{"formula": "monoclinic WNbTa2O8", "sg": "P2/m", "xc": "PET-MAD-S 1.6 (machine-learned potential)", "B0 [GPa]": 255}
{"formula": "hexagonal SnKPBr2", "sg": "P-6m2", "xc": "DFT (PBEsol)", "B0 [GPa]": 27}
{"formula": "tetragonal InAgCs2I6", "sg": "P4/mmm", "xc": "PET-OMAD-S (machine-learned potential)", "B0 [GPa]": 20}
{"formula": "beta-GaNaO2", "xc": "DFT (PBEsol)", "B0 [GPa]": 78}
{"formula": "B2 TaRu", "xc": "PET-OMAD-S (machine-learned potential)", "remark": "doubtful: the cell is unstable against strain in DFT", "B0 [GPa]": 260}
{"formula": "monoclinic ZrHf2CN2", "sg": "C2/m", "case": "C2/m order", "xc": "PET-OMAD-S (machine-learned potential)", "B0 [GPa]": 241}
{"formula": "B8 BeTe", "xc": "GFN1-xTB (tight binding)", "B0 [GPa]": 101, "experimental value": "BeTe (zinc blende (B3), F-43m): bulk modulus = 66.8 GPa (powder, 300 K)"}
{"formula": "rock-salt ScN", "sg": "Fm-3m", "case": "on the lattice of HfN", "xc": "PET-OMat-S (machine-learned potential)", "B0 [GPa]": 188, "experimental value": "ScN (Fm-3m): bulk modulus = 221 GPa (powder, synchrotron XRD in a diamond anvil cell to 53.9 GPa)"}